First-principles data

Calculations on EuGe2-type calcium disilicide with PBEsol yield a calculated band gap E_g of 0.0 eV. When CaSi2 (3-layer polytype, R-3m) is measured, the band gap is 0 eV (metallic, no gap). Calculations on yttrium orthoaluminate (YAlO3) in I4/mcm, no. 140 with mBJ yield a calculated band gap E_g of 4.9 eV. Calculations on Ti4In2CO in P-3m1 (-0.5% biaxial strain in the (0001) plane) with PBEsol+U yield a calculated band gap E_g of 0.0 eV. Calculations on MoAg in P-6m2 with LDA (VWN) yield a calculated band gap E_g of 0.0 eV.